Calculated properties

Calculations on BaICl (barium chloride iodide) (No. 129) with r2SCAN+rVV10 yield a mean atomic volume of 35.1 Å^3/atom.
Calculations on Rb7NbAs4 (Pmn21) with r2SCAN+rVV10 yield a mean atomic volume of 35.4 Å^3/atom. When it is measured, the volume is 36.18 Å³/atom (diffraction).